{"formula": "orthorhombic InBiSe3 (100) surface", "sg": "#62", "case": "t_film = 9.8 Å", "xc": "GAM", "ionization energy [eV]": 5.9}
{"formula": "orthorhombic W3Ti (010) surface", "sg": "#71", "case": "t_film = 8.9 Å", "xc": "r2SCAN+SOC", "calculated VBM–CBM gap [eV]": 0.0}
{"formula": "orthorhombic molybdenum diphosphide (MoP2)", "sg": "#36", "case": "arsenic incorporated on the molybdenum sublattice (As_Mo), 25% As doping", "xc": "PBEsol", "DOS within ~0.4 eV of E_F [states/eV per atom]": 0.285}
{"formula": "orthorhombic HfBaSe3 (010) surface", "sg": "#63", "case": "t_film = 10.7 Å", "xc": "HSE06", "CBM depth below vacuum [eV]": 3.8}
{"formula": "orthorhombic SnAu2SrS4", "sg": "#23", "xc": "AM05", "hole effective mass (harmonic mean over directions) [m0]": 0.541}
{"formula": "tetragonal Al2Mo2Ti (100) surface", "sg": "#127", "case": "t_film = 13.5 Å", "xc": "PBEsol", "DOS within ~0.2 eV of E_F [states/eV per atom]": 0.658}
{"formula": "monoclinic SnPd6Mg5", "sg": "#10", "case": "zinc incorporated on the palladium sublattice (Zn_Pd) (next to 7 Mg, 6 Pd and 1 Sn), 1 out of 12", "xc": "SevenNet-0 (machine-learned potential)", "remark": "doubtful", "ΔE_sub [eV]": 1.1}
{"formula": "cubic CrNb3", "sg": "#225", "case": "neutral niobium-site vacancy (V_Nb) (next to 4 Cr and 4 Nb), 32 atoms per supercell", "xc": "r²SCAN", "mean outward relaxation of the nearest neighbours around the defect [Å]": -0.131, "maximum host-atom displacement Δr_max [Å]": 0.292}
{"formula": "Na2AcYS4", "sg": "P2/m", "case": "neutral S vacancy (next to 1 Ac, 3 Na and 2 Y), 32-atom cell", "xc": "r²SCAN", "mean outward relaxation of the nearest neighbours around the defect [Å]": 0.004, "maximum host-atom displacement Δr_max [Å]": 0.061}
{"formula": "monoclinic Ge2PtS2Te2", "sg": "#12", "case": "two-dimensional structure, layer count 1", "xc": "BEEF-vdW", "CBM depth below vacuum [eV]": 5.1}
{"formula": "monoclinic Ga2MnTiY2B", "sg": "#8", "xc": "HSE06", "magnetic moment [μ_B/atom]": 0.4}
{"formula": "ordered Hf0.5Zr0.5Ag", "case": "(110)-oriented film, thickness ≈ 7 Å, Nb substituted for the outermost Zr", "xc": "HSE06", "DOS within ~0.2 eV of E_F [states/eV per atom]": 0.481}
{"formula": "Co5Pt6Cu", "case": "(010) film, about 11 Å thick ({110} on the underlying tetragonal axes)", "xc": "HISS", "remark": "doubtful: the cells may be in different spin or electronic states, so their differences needn't come from the stated change", "highest spin moment of any atom [Bohr magnetons]": 2.675}
{"formula": "V2O5", "sg": "Fdd2", "case": "neutral O vacancy (site 2 of 3), 28-atom cell", "xc": "GW (G0W0@r2SCAN)", "remark": "doubtful", "calculated maximum bandgap in the neighbourhood of the Fermi energy [eV]": 3.100, "experiment": "undoped V2O5 (Pmmn): optical gap = 2.31 eV (powder, diffuse reflectance)"}
{"formula": "Mg2PN3", "sg": "Cmc21", "case": "Nb substituting for Mg, 1 in 12", "xc": "PBEsol", "ΔE_sub [eV]": 3.9}
{"formula": "Pb3O4", "sg": "Pbam", "case": "(100) surface, 10.2 Å film", "xc": "LDA", "CBM depth below vacuum [eV]": 5.2}
{"formula": "tetragonal In3ZnBa (100) surface", "sg": "#107", "case": "t_film = 7.1 Å", "xc": "PBEsol", "calculated VBM–CBM gap [eV]": 0.0}
{"formula": "rhombohedral Sn4Ni3 (10-11) surface", "sg": "#166", "case": "t_film = 10.5 Å", "xc": "SevenNet-0 (machine-learned potential)", "surface energy per unit area [J/m^2]": 0.6}
{"formula": "hexagonal silver fluoride (AgF)", "sg": "#194", "xc": "LDA", "remark": "doubtful: it includes the strain energy of another functional's geometry", "formation enthalpy [eV atom⁻¹]": -0.9, "experiment": "AgF (Fm-3m): formation enthalpy = -204.6 kJ/mol (298 K)"}
{"formula": "orthorhombic Ni2Co2GeSi3 (110) surface", "sg": "#42", "case": "t_film = 11.0 Å", "xc": "HISS", "remark": "doubtful: it includes the strain energy of another functional's geometry", "surface energy per unit area [J/m^2]": 1.1}
{"formula": "trigonal RuPbTeO6 (11-20) surface", "sg": "#149", "case": "t_film = 5.3 Å", "xc": "PBEsol", "magnetic moment [μ_B/atom]": 0.0}
{"formula": "In5NP2Sb2", "sg": "R3m", "case": "(11-20) surface, 6.3 Å film", "xc": "HSE06", "remark": "doubtful: the cells may differ in a second way, such as a distortion that only some of them made, so their differences needn't come from the stated change", "ionization energy [eV]": 5.3}
{"formula": "triclinic CuCa2SrF8", "sg": "#2", "case": "neutral hydrogen in an interstitial position (H_i), 36-atom simulation cell, with respect to the elemental phases", "xc": "PET-OMat-S (machine-learned potential)", "formation energy E_f [eV]": -0.4}
{"formula": "monoclinic Al7Ag2Y3", "sg": "#12", "case": "zinc incorporated on the aluminum sublattice (Zn_Al) (6-fold site), 1 out of 21", "xc": "LDA", "DOS within ~0.4 eV of E_F [states/eV per atom]": 0.398}
{"formula": "CdHg2S2Se", "sg": "Cmc21", "case": "(010) surface, 10.9 Å film", "xc": "PBEsol+D3(BJ)", "calculated VBM–CBM gap [eV]": 0.9}
{"formula": "trigonal NbZrHfS6", "sg": "#149", "case": "two-dimensional structure, layer count 1", "xc": "r2SCAN+D3(BJ)", "mean NN distance [Å]": 2.504, "thickness t measured between outermost atomic centres [Å]": 2.952, "unit cell dimension a [Å]": 6.160}
{"formula": "hexagonal AlIrLu", "sg": "#189", "case": "tin incorporated on the aluminum sublattice (Sn_Al), 11.1% Sn doping", "xc": "HISS", "DOS within ~0.4 eV of E_F [states/eV per atom]": 0.365}
{"formula": "cubic Ti4MgO8 (001) surface", "sg": "#216", "case": "t_film = 12.6 Å", "xc": "PBEsol+DMFT", "highest long-lived on-site d-electron moment in the paramagnetic (PM) phase [Bohr magnetons]": 0.326, "maximum equal-time d-shell moment [Bohr magnetons]": 1.315, "quasiparticle mass renormalization": 1.496}
{"formula": "trigonal NiFe2Mn", "sg": "#156", "xc": "MACE-MPA-0 (machine-learned potential)", "remark": "without LO-TO splitting", "highest-frequency Γ mode without LO–TO splitting [cm⁻¹]": 233}
{"formula": "orthorhombic Ni2TiHf2 (001) surface", "sg": "#71", "case": "t_film = 8.4 Å", "xc": "PBEsol+DMFT", "calculated VBM–CBM gap [eV]": 0.0}
{"formula": "Pd2AgSb", "sg": "Fm-3m", "case": "(110) surface, 9.1 Å film", "xc": "mBEEF", "vacuum work function [eV]": 4.7}
{"formula": "orthorhombic InCu2Ca", "sg": "#51", "xc": "PBEsol+D3(BJ)", "remark": "doubtful: it includes the strain energy of another functional's geometry", "formation enthalpy [eV atom⁻¹]": -0.2}